Computed values

- LaPt2GeSi (Pmm2), +4.5% biaxial strain in the (100) plane: DFT-PBEsol density of electronic states g(E) within roughly 0.2 eV on either side of the Fermi level 0.568 states/eV per atom, total energy per atom referenced to zero strain 47.98 meV/atom, average in-plane stress (tensile positive) 8.473 GPa
- HfGeTi2O8 (Pmm2), +0.75% shear strain between [010] and [001]: PBE+D3(BJ) effective mass of electrons 0.56 m₀
- TaSiGe2 (R3m): DFT-PBEsol density 6.520 g/cm3, avg. NN distance r_NN 2.429 Å, unit cell dimension a 3.829 Å, lattice parameter c 21.32 Å, average of the 4 shortest interatomic distances from the Ta site 2.538 Å
- BaAgAs (P63/mmc), +1.5% uniaxial strain along [0001], other dimensions held: DFT-PBE avg. NN distance r_NN 2.975 Å, smallest first-neighbour distance of arsenic 2.691 Å, maximum distance from As to its first-shell neighbors 2.691 Å
- SiSn (P3m1): SevenNet-l3i5 (machine-learned potential) cell volume per atom 27.4 A^3/atom
- Tl2CdTiTe4 (I-42m): GLLB-SC hole effective mass (harmonic mean over directions) 0.762 m₀
- InBAsSb (R3m): DFT-PBE formation energy from the elements 0.14 eV/atom
- ordered Hf0.5Zr0.5O2 (P-4m2): DFT-PBE cell volume per atom 11.3 A^3/atom
- aluminum(III) oxide (Al2O3) (R3m), -3% biaxial strain in the (0001) plane: DFT-r2SCAN effective mass of electrons 0.41 m₀
- Ba2TiSnO6 (P4/mmm), -1.2% biaxial strain in the (001) plane: PET-MAD-S 1.6 (machine-learned potential) cell volume per atom 13.2 A^3/atom
- ordered Hf0.5Zr0.5TaSi2 (Pmmm): DFT-PBEsol density of electronic states g(E) within roughly 0.2 eV on either side of the Fermi level 0.453 states/eV per atom
- α-cristobalite germanium(IV) oxide, -0.5% uniaxial strain along [110]: DFT-PBEsol average transverse strain 0.107 %
- body-centered tetragonal zinc monoxide: PET-OMAD-S (machine-learned potential) (remark: without LO-TO splitting) ω_max(Γ) 567 cm^-1; vs observed: ZnO (P63mc): highest zone-centre phonon = 551.7 cm⁻¹ (single crystal, 10 K, inelastic neutron scattering)
- alpha-aluminium trifluoride: DFT-PBE elastic tensor component C33 154.9 GPa, elastic tensor component C44 59.20 GPa
- CdHg2Zn3O6 (Cm), +1.5% biaxial strain in the (100) plane: DFT (LDA) cell volume per atom 13.9 A^3/atom
- bismuth scandium oxide (BiScO3) (Pmm2): DFT-PBE formation energy from the elements -2.20 eV/atom
- Si (Ia-3): EDIP (force field) v_t (polycrystal) 2.371 km/s, Θ_D (elastic) 302.9 K; vs observed: Debye temperature = 517 K (polycrystal, calorimetric, low-temperature heat capacity); Si (Fd-3m): transverse speed of sound = 5.39 km/s (single crystal)
- ordered PbW0.5Mo0.5O4 (I-4): optB88-vdW effective mass of electrons 1.12 m₀
- ordered InSb0.5As0.5 (P-4m2): PET-OMat-S (machine-learned potential) formation energy from the elements -0.16 eV/atom
- ordered AlP0.25As0.75 (Pm): DFT-PBEsol polycrystalline longitudinal sound velocity 6.152 km/s, v_t (polycrystal) 3.410 km/s, Θ_D (elastic) 402.0 K
- YLuO3 (R32): DFT-PBE (remark: doubtful) hole effective mass (harmonic mean over directions) 1.974 m₀
- orthorhombic iron diselenide: DFT-r2SCAN (remark: doubtful: it includes the strain energy of another functional's geometry) formation energy from the elements -0.30 eV/atom; vs observed: formation enthalpy = -108.7 kJ/mol, or -0.37553 eV/atom (298 K)
- ZnZr2 (I4/mmm): DFT (LDA) (remark: without LO-TO splitting) ω_max(Γ) 199 cm^-1
- ZrGe3O8 (C2/m): MACE-MPA-0 (machine-learned potential) cell volume per atom 10.6 A^3/atom
- PtPdGeSi (Pmn2_1), +1% uniaxial strain along [001]: DFT-PBE unit cell dimension a 3.592 Å, unit-cell parameter b 5.732 Å, lattice parameter c 6.217 Å, density 10.44 g/cm3, avg. NN distance r_NN 2.493 Å, smallest first-neighbour distance of silicon 2.442 Å
- Hf2TiMoSi2 (P2_1/m): MACE-MPA-0 (machine-learned potential) Hill-averaged shear modulus G_H 87.39 GPa, Hill Young's modulus E_H 225.2 GPa
- Mn6AuAlC2 (P4/mmm): MACE-MPA-0 (machine-learned potential) min. optical phonon freq. at Γ (imag. as negative) 91.17 cm^-1
- ScPb2NbO6 (Amm2), -4.5% biaxial strain in the (100) plane: DFT-PBE unit cell dimension a 8.377 Å, unit-cell parameter b 5.624 Å, lattice parameter c 5.752 Å, density 7.944 g/cm3, avg. NN distance r_NN 2.043 Å, smallest first-neighbour distance of scandium 1.974 Å
- Hf5ZrN6 (P-6m2), at 8 GPa: DFT-PBEsol calculated energy band gap 0.00 eV
- MgS (P63mc), -1% biaxial strain in the (0001) plane: B3LYP calculated energy band gap 5.07 eV
- ordered MoS0.5Se1.5 (Pmn2_1), -2.4% biaxial strain in the (001) plane, other dimensions held: DFT-HSE06 calculated energy band gap 1.39 eV
- TiSi3O8 (C2/m), on the lattice of GeSi3O8: DFT-r2SCAN (remark: doubtful) effective mass of electrons 2.36 m₀